First-principles data

formula, symmetry, case, theory, calculated band gap [eV], measured
zinc cyanamide, R-3m, -0.8% biaxial strain in the (11-20) plane, B3LYP, 3.63, unstrained ZnCN2 (I-42d): band gap = 4.32 eV (indirect gap)
LuScSe₂O₆F₂, Pm, -, LC-ωPBE, 10.94, -
Sb₃AlAs₄, P3m1, on the lattice of In3AlAs4, AM05+SOC, 0.00, -
Sn₂Nb₂O₇, C2/m, -, GW (G0W0@r²SCAN), 3.05, "Sn2Nb2O7 (pyrochlore, cubic, Fd-3m): band gap = 2.22 eV (powder, UV-vis diffuse reflectance)"
zinc hexafluorozirconate, R-3, "+1.6% uniaxial strain along [0001], other dimensions held", HLE16, 6.89, -
K₂HfCl₂I₄, C2/m, -2.4% uniaxial strain along [001], RS-DDH, 3.97, -
Ga₃Al₂N₃As₂, R3m, -, HISS, 0.00, -
delafossite AgAlO2, R-3m, +1.5% shear strain between [0001] and [11-20], r²SCAN+D4, 1.86, "unstrained AgAlO2 (3-layer polytype, R-3m): band gap = 3.2 eV (powder, diffuse reflectance)"
AgHg₂BS₄, I-4, -, r²SCANh, 1.18, -
AlBP₂, Pmn2₁, +0.8% uniaxial strain along [001], evGW0@r²SCAN, 1.42, -
carbon dioxide, P4₂/mnm, at 6 GPa, DFT-LDA, 6.23, -
Sc₂InGaN₄, Amm2, -, HSE06 hybrid DFT, 2.60, -
RbKCa2As2, P4mm, -, DFT-LDA, 1.19, -
Mg₅Au₃, Cmmm, -, HISS, 0.00, -
HfSnO₄, P2₁/c, -, rVV10, 2.59, -
Ba₂CrSbO₆, Fm-3m, -0.75% biaxial strain in the (111) plane, PBEsol+DMFT, 1.75, -
ZnMoN₂, P6₃/mmc, -0.75% biaxial strain in the (10-10) plane, r2SCAN meta-GGA, 0.52, -
GeSi₇, Cm, -1.6% biaxial strain in the (001) plane, evGW0@r²SCAN, 0.98, -
SrBaNI, P-3m1, -, DFT (PBEsol), 1.00, -
Nb4MoSi, Cmmm, -, HISS, 0.00, -
PdAu₂Zn₂, R-3m, -1% biaxial strain in the (0001) plane, HLE17, 0.00, -
ReTiMo₂Te₈, Pmm2, -, DFT (PBEsol), 0.00, -
Li₂Hg₂TeSe, C2/m, -, HSE06 hybrid DFT, 1.22, -
osmium(VIII) oxide, I-42m, at 8 GPa, r²SCAN+D3(BJ), 3.16, -